First-principles data

## GeO₂ (germania) (#141)
DFT (r2SCAN) results
remark: without LO-TO splitting
highest zone-center phonon frequency: 832 cm⁻¹
measured: GeO2 (rutile-type, P42/mnm): highest zone-centre phonon = 873 cm⁻¹ (300 K, micro-Raman spectroscopy)